First-principles data

hybrid DFT (HSE06) gives Ga4As3Sb [P-43m] an atomic volume of 24.3 A^3/atom.
DFT (r2SCAN) predicts that LaRhGa [P-62m] has an atomic volume of 20.8 A^3/atom.
MACE-MPA-0 (machine-learned potential) gives NbCo2 [P6_3/mmc] (under uniaxial strain of -1.5% in the [0001] direction) an atomic volume of 12.8 A^3/atom. Experimentally, unstrained NbCo2 (Fd-3m) has a volume of 12.95 Å³/atom (diffraction).
MS0 predicts that AgAlO2 [P63/mmc] has an atomic volume of 11.0 A^3/atom. In the lab, it shows a volume of 11.09 Å³/atom (diffraction).
DFT (PBEsol) gives WNbSi3C5 [P3m1] an atomic volume of 11.5 A^3/atom.
MS-B86bl predicts that Sb2S2Se [Immm] has an atomic volume of 27.6 A^3/atom.
DFT (PBEsol) predicts that indium(II) sulfide [I4/mmm] (at 1 GPa) has an atomic volume of 21.4 A^3/atom. When InS (Pnnm) at ambient pressure is measured, the volume is 23.29 Å³/atom (diffraction).
r2SCAN+rVV10 gives In8Bi2AsP3 [Pm] an atomic volume of 24.7 A^3/atom.
PET-OMat-S+D3(BJ) (machine-learned potential) predicts that C3H5N3O8 [Cmc2_1] has an atomic volume of 10.5 A^3/atom. Experimentally, it has a volume of 10.48 Å³/atom (293 K, diffraction).
SOGGA gives BaAu2P2 [I4/mmm] an atomic volume of 20.0 A^3/atom.
hybrid DFT (HSE06) predicts that SrMg4Ge3 [P4/mmm] has an atomic volume of 22.7 A^3/atom.
PET-MAD-S 1.6 (machine-learned potential) predicts that Fr5BrClI3 [P1] (Cm-ordered, unlike-pair fraction 42%) has an atomic volume of 55.4 A^3/atom.
DFT (PBEsol) gives Ti4FeCo3 [P4/mmm] an atomic volume of 12.6 A^3/atom.
DFT (PBEsol) predicts that Ba2AgHg4Sb3 [P-4m2] has an atomic volume of 28.9 A^3/atom.
rVV10 predicts that C18H12P4 [P-1] has an atomic volume of 12.5 A^3/atom.
PET-MAD-S 1.6 (machine-learned potential) gives Pd3In [Pm-3m] an atomic volume of 16.0 A^3/atom.
DFT (r2SCAN) predicts that Ni4SnSb [P4mm] has an atomic volume of 14.2 A^3/atom.
DFT (PBEsol) predicts that SrFeRhAs2 [F222] (F222-type ordering) (remark: doubtful: it relaxed to a cell whose proportions differ from the given one's by over 8%) has an atomic volume of 18.4 A^3/atom.
MACE-MPA-0 (machine-learned potential) gives Pd3In7 [Im-3m] (+2.4% uniaxial strain along [001]) an atomic volume of 22.4 A^3/atom.
DFT (PBEsol) gives Zr2Nb2Ge3 [C2/m] ((001) in-plane biaxial strain of +2.25%) an atomic volume of 18.6 A^3/atom.
hybrid DFT (HSE06) gives CaMgS2 [Pmmn] an atomic volume of 21.5 A^3/atom.
DFT (PBEsol) predicts that Sc2TiO [P6_3/mmc] ((0001) in-plane biaxial strain of +1%) has an atomic volume of 15.7 A^3/atom.
DFT (PBEsol) gives HgZn4SeTe4 [Cm] (at 4.5 GPa) an atomic volume of 25.9 A^3/atom.
MACE-MPA-0 (machine-learned potential) predicts that MnRhZn6 [Fm-3m] has an atomic volume of 14.0 A^3/atom.